When NiPtO4 (P-3m1) (2 + 2 superlattice) is calculated with rVV10, the E_form is -0.65 eV per atom.

We ran HSE on MgAgHf2Zr2Pd2 (P4mm) (1 + 1 superlattice) (remark: doubtful: it includes the strain energy of another functional's geometry) and found that its E_form is -0.47 eV per atom.

We ran RPA@r2SCAN on TlSnBi (P3m1) (remark: doubtful: it includes the strain energy of another functional's geometry) and found that its E_form is 0.09 eV per atom.

When IrCd4 (Ccce) is calculated with HSE (remark: doubtful: it includes the strain energy of another functional's geometry), the E_form is 0.17 eV per atom.

Experiment gives AgGaSe2 (I-42d) a formation enthalpy of -239.4 kJ/mol (298 K, EMF). When AgGaSe2 (AGSe) (P-4m2) is calculated with r²SCAN, the E_form is -0.51 eV per atom.

When Pd2NiPtSi2 (P-4m2) (1 + 1 superlattice) is calculated with GGA-PBEsol, the E_form is -0.72 eV per atom.

Experiment gives FePt3 (Pm-3m) a formation enthalpy of -82.78 kJ/mol (high-temperature direct synthesis calorimetry). When L12 FePt3 (Pm-3m) is calculated with GGA-PBEsol (remark: not the ground state), the E_form is -0.18 eV per atom.

We ran MS0 on In3GaSe2S2 (Pm) (remark: doubtful: it includes the strain energy of another functional's geometry) and found that its E_form is -0.49 eV per atom.

When CeSnO4 (P4/mmm) (1 + 1 superlattice) is calculated with GGA-PBEsol, the E_form is -2.38 eV per atom.

When CsScCdS3 (Cmcm) is calculated with SOGGA, the E_form is -1.32 eV per atom.

When Ti2Pd3Pt3 (R-3m) (1 + 1 superlattice) is calculated with HSE (remark: doubtful: it includes the strain energy of another functional's geometry), the E_form is -0.91 eV per atom.

We ran PET-MAD-S 1.6 (machine-learned potential) on ordered Hg0.5Zn0.5S (Cm) and found that its E_form is -0.61 eV per atom.

We ran vdW-DF2 on Hf2Cu3 (P4/nmm) (remark: doubtful: it includes the strain energy of another functional's geometry) and found that its E_form is -0.09 eV per atom.

When InAu2Sb (Amm2) is calculated with r²SCAN, the E_form is -0.12 eV per atom.

When NiC (nickel monocarbide) (Cmcm) is calculated with SCAN, the E_form is 0.60 eV per atom.

When Hf2ZnN (Cmcm) is calculated with LDA (remark: doubtful: it includes the strain energy of another functional's geometry), the E_form is -1.37 eV per atom.

When Sc2TaNbN4 (R3m) (2 + 2 superlattice) is calculated with PET-MAD-S 1.6 (machine-learned potential), the E_form is -1.81 eV per atom.

We ran HSE on Fe2CoPdNi4 (P4/mmm) (1 + 1 superlattice) (remark: doubtful: it includes the strain energy of another functional's geometry) and found that its E_form is -0.22 eV per atom.

When TaNbPd6 (Pmm2) (1 + 1 superlattice) is calculated with LDA (remark: doubtful: it includes the strain energy of another functional's geometry), the E_form is -0.48 eV per atom.

When BaSrZn2Si2 (P4mm) is calculated with PET-OMAD-S (machine-learned potential), the E_form is -0.37 eV per atom.

We ran MACE-MPA-0 (machine-learned potential) on Cs3RbSn4Bi2Sb2 (Cm) (1 + 1 superlattice) and found that its E_form is -0.31 eV per atom.

We ran GGA-PBEsol on GdNiGe (P6_3/mmc) and found that its E_form is -0.78 eV per atom.

We ran MACE-MPA-0 (machine-learned potential) on ordered YSn0.5Ge0.5 (C2/m) (4 + 4 superlattice) and found that its E_form is -0.82 eV per atom.

When ordered InBr0.5Cl0.5 (Pmmn) (4 + 4 superlattice) is calculated with GGA-PBEsol, the E_form is -0.71 eV per atom.